| compound | space group | case | method | calculated band gap [eV] | observed |
|---|---|---|---|---|---|
| HfIr3 | Pm-3m | +1.2% biaxial strain in the (001) plane | DFT (r2SCAN) | 0.00 | - |
| CaZnSbF | P4/nmm | - | hybrid DFT (HSE06) | 1.03 | - |
| half-Heusler GePtTi | F-43m | - | GW (G0W0@PBE) | 1.28 | - |
| HgZnS2 | R3m | on the lattice of CdZnS2 | HSE06@PBE | 1.46 | - |
| Mo2Ta | I4/mmm | fixed TaNi2 cell | DFT (r2SCAN) | 0.00 | - |
| ordered Mg0.75Zn0.25O | Pm-3m | - | SCAN | 2.98 | - |
| Br3HK4 | Pm-3m | - | HSE06@PBE | 4.38 | - |
| Ca2N2Zn | I4/mmm | P = 4 GPa | HSEsol | 1.46 | Ca2N2Zn (crystalline Ca2N2Zn, I4/mmm) at ambient pressure: band gap = 1.6 eV (powder) |
| B3NP2 | Imm2 | - | DFT (PBE) | 0.70 | - |
| Al3As2N | I-4m2 | fixed Ga3NAs2 cell | DFT (PBE) | 0.00 | - |
| galena (PbS) | Fm-3m | +3% biaxial strain in the (001) plane, other dimensions held | DFT (PBEsol) | 0.39 | unstrained PbS (cubic, Fm-3m): band gap = 0.41 eV (298 K) |
| MgZnSSe | P3m1 | - | GW (G0W0@PBE) | 3.10 | - |
| AsMgNa | P4/nmm | - | DFT-LDA | 0.89 | - |
| loellingite As2Fe | - | P = 5 GPa | hybrid DFT (HSE06) | 1.27 | As2Fe (marcasite/loellingite type, Pnnm) at ambient pressure: band gap = 0.2 eV (300 to 550 K, thermal gap, from slope Eg/2kT, resistivity vs temperature) |
| ordered Cd0.5Zn0.5Se | P-4m2 | P = 4 GPa | PBEsol+D3 | 0.97 | Cd0.5Zn0.5Se (alloy, F-43m) at ambient pressure: band gap = 2.1 eV (experimental value quoted from Adachi's 2009 compilation) |
| chalcopyrite AgAlS2 | I-42d | - | HSE06@PBE | 3.11 | band gap = 3.13 eV (single crystal, room-temperature gap) |
| rutile-type H2Mg | - | uniaxial [110] strain of -1% | DFT (PBE) | 3.62 | - |
| CaIrSi3 | I4mm | fixed LaIrSi3 cell | AM05 | 0.00 | unstrained CaIrSi3 (I4mm): band gap = 0 eV (a metal, no gap) |
| scheelite-type CaO4Se | - | - | DFT-LDA | 3.62 | - |
| NiAs-type NiTe | P63/mmc | - | RPBE | 0.00 | - |
| MgO3Si | R-3c | - | DFT (PBEsol) | 3.67 | MgO3Si (enstatite, Pbca): band gap = 8.8 eV (300 K, normal-incidence specular reflectance) |
| LuVS4 | I41/amd | - | DFT (r2SCAN) | 0.81 | - |
| ZrInN2 | P4/nmm | 2 + 2 superlattice | WC | 0.00 | - |
| AsB4PSb2 | I-42m | - | DFT-LDA | 0.69 | - |